First-principles data

- MgMn2MoO6 (R3): r2SCAN+U density 4.89 g/cm³, energy above competing phases 34 meV/atom
- monoclinic FeAlO$_3$ (C2/m, #12): r2SCAN+U volume 10 Å³/atom; vs experimental value: FeAlO3 (Pna21): volume = 9.82 Å³/atom (30 K, diffraction)
- monoclinic LuFe$_2$O$_4$ (P2/m, #10): r2SCAN+U largest atomic moment 3.85 μB, magnetisation 0.00 T, lead of parallel spins over the best other order -86 meV per magnetic atom; vs experimental value: LuFe2O4 (R-3m): net moment = 0.414 μB/atom (a saturated moment, from the magnetisation)
- tetragonal Mg$_4$SnO$_5$ (I4/m, #87): r2SCAN+rVV10 net magnetic moment 0.0 μB/atom
- monoclinic KFeO(CO$_3$) (P2$_1$/c, #14): r2SCAN+U largest atomic moment 3.88 μB, magnetisation 0.00 T, lead of parallel spins over the best other order -158.4 meV per magnetic atom
- hexagonal Li$_2$Mn$_3$Al$_3$B$_{16}$ (P6/mmm, #191): r2SCAN net magnetic moment 0.0 μB/atom
- tetragonal Na$_7$VO$_6$ (P4$_2$/nnm, #134), (112) facet: r2SCAN surface energy 0.4 J/m2
- orthorhombic BeSnN$_2$ (Pmc2$_1$, #26): r2SCAN+rVV10 volume 11 Å³/atom